Simulation summary

P substituting for O (next to 1 Cd and 3 Zn) in MgCdZn3O5 (R3m) (20% P) was studied in PBE, where its lattice constant a equals 3.376 Å, its lattice constant c equals 43.90 Å, its mean distance from the doped site to its 4 nearest neighbours equals 2.392 Å and its change in volume per atom equals 9.547 %. PbCdTe2 (P63mc) was studied in rVV10, where its lattice constant a equals 4.555 Å, its lattice constant c equals 16.71 Å, its density equals 6.358 g/cm³, its mean distance to the nearest neighbour equals 2.932 Å and its mean spacing of the layers equals 8.357 Å. Within PBEsol, C2NbSi (#186) is found to have a lattice constant a of 3.202 Å and a lattice constant c of 10.95 Å. A two-dimensional (2D) nanosheet of gallium(II) sulfide was studied in PBE, where its lattice constant a equals 3.642 Å and its height between the outermost atoms equals 4.670 Å. Within PBE+D3(BJ), the point defect As_S in MoS2Se2Ta (#187) (on 1 of 8 sublattice sites) is found to have a lattice constant a of 3.295 Å, a lattice constant c of 12.28 Å, a mean distance from the doped site to its 3 nearest neighbours of 2.600 Å and a change in volume per atom of 0.108 %. Al2Ga2O8Si (#12) was studied in PBEsol, where its lattice constant a equals 12.14 Å, its lattice constant b equals 2.915 Å and its lattice constant c equals 9.182 Å. Within PBEsol, the point defect As_S in ordered PbS0.5Se0.5 (#166) (on 1 of 7 sublattice sites) is found to have a lattice constant a of 4.248 Å, a lattice constant c of 20.75 Å, a mean distance from the doped site to its 6 nearest neighbours of 2.951 Å and a change in volume per atom of -0.048 %. The point defect Ga_Si in MnP-type platinum silicide (with 6.25% gallium) was studied in PBEsol, where its lattice constant a equals 5.573 Å, its lattice constant b equals 3.608 Å, its lattice constant c equals 5.938 Å, its mean distance from the doped site to its 8 nearest neighbours equals 2.648 Å and its change in volume per atom equals 0.222 %. Within PBE, thortveitite-type indium disilicate is found to have a lattice constant a of 6.716 Å, a lattice constant b of 8.744 Å and a lattice constant c of 4.757 Å. Experimentally, it has a = 6.626, b = 8.604, c = 4.707 Å (single crystal, 300 K, single-crystal X-ray diffraction, on the paper's own axes). Within PBE, ordered Sr0.5Ca0.5F2 (#123) is found to have a lattice constant a of 4.017 Å and a lattice constant c of 5.714 Å. Within PBE, ordered Hg0.5Zn0.5Se (#156) is found to have a lattice constant a of 4.232 Å and a lattice constant c of 13.99 Å. silver copper sulfide (#62) was studied in PBE, where its lattice constant a equals 8.336 Å, its lattice constant b equals 4.024 Å and its lattice constant c equals 6.645 Å. Within PBEsol, Pt6Ge2Si (P-6) is found to have a lattice constant a of 6.663 Å, a lattice constant c of 3.493 Å, a density of 16.61 g/cm³, a mean distance to the nearest neighbour of 2.461 Å and a mean distance from Ge to its 3 nearest neighbours of 2.481 Å. Within PBE, Fe5Co2Pd3 (P4/mmm) is found to have a lattice constant a of 2.738 Å, a lattice constant c of 17.27 Å, a density of 9.189 g/cm³, a mean distance to the nearest neighbour of 2.550 Å and a mean distance from Co to its 12 nearest neighbours of 2.552 Å. Within r²SCAN, B1 lead(II) selenide is found to have a lattice constant a of 6.179 Å, a density of 8.058 g/cm³, a mean distance to the nearest neighbour of 3.089 Å and a shortest distance between two atoms of 3.089 Å. As measured, PbSe (Fm-3m) has a = 6.117 Å (cubic) and a density of 8.15 g/cm³ (cubic). Mg2MnB6 (C2/m) was studied in PBEsol, where its lattice constant a equals 8.471 Å, its lattice constant b equals 3.013 Å, its lattice constant c equals 6.177 Å, its density equals 3.565 g/cm³, its mean distance to the nearest neighbour equals 1.941 Å and its β of the conventional cell equals 95.68 °. Within PBEsol, the point defect Sn_Bi (site 1 of 2) in Bi2RuScO6 (bismuth ruthenium scandium oxide) (#146) (on 1 of 6 sublattice sites) is found to have a lattice constant a of 5.656 Å, a lattice constant c of 13.81 Å, a mean distance from the doped site to its 6 nearest neighbours of 2.464 Å and a change in volume per atom of 0.147 %. CaCuP (P63/mmc) was studied in r²SCAN, where its lattice constant a equals 4.014 Å and its lattice constant c equals 7.901 Å. In experiments on it, a = 4.056, c = 7.805 Å (powder XRD). Within PBE, the point defect Pb_Bi (8-fold site) in NaScBi2Sb2 (sodium scandium bismuth antimonide) (#38) (with 25% lead) is found to have a lattice constant a of 4.393 Å, a lattice constant b of 4.497 Å, a lattice constant c of 17.19 Å, a mean distance from the doped site to its 8 nearest neighbours of 3.324 Å and a change in volume per atom of 0.241 %. Within PBE+D3(BJ), the point defect Cl_Se (site 1 of 3) in ordered HfSe1.5Te0.5 (#156) (on 1 of 12 sublattice sites) is found to have a lattice constant a of 3.655 Å, a lattice constant c of 13.08 Å, a mean distance from the doped site to its 3 nearest neighbours of 2.713 Å and a change in volume per atom of -0.480 %. CdS (R3m) was studied in PBE, where its lattice constant a equals 4.200 Å and its lattice constant c equals 71.88 Å. The point defect Cl_S (site 3 of 3) in ordered HfS1.5Se0.5 (#156) (on 1 of 12 sublattice sites) was studied in r2SCAN+D3(BJ), where its lattice constant a equals 3.648 Å, its lattice constant c equals 11.97 Å, its mean distance from the doped site to its 3 nearest neighbours equals 2.656 Å and its change in volume per atom equals -0.378 %. Within PBE, the point defect Al_Ge in Ge2Si2Ti3V (#47) (12.5% Al-doped, at a (001) biaxial strain of -1.6% (ordered structure's axes)) is found to have a lattice constant a of 3.532 Å, a lattice constant b of 4.399 Å, a lattice constant c of 7.658 Å, a mean distance from the doped site to its 12 nearest neighbours of 2.749 Å and a change in volume per atom of 0.301 %. Within PBEsol, α-lithium nitride is found to have a lattice constant a of 3.609 Å and a lattice constant c of 3.849 Å. Experiment gives Li3N (P6/mmm) a = 3.648, c = 3.875 Å (293 K, powder X-ray diffraction).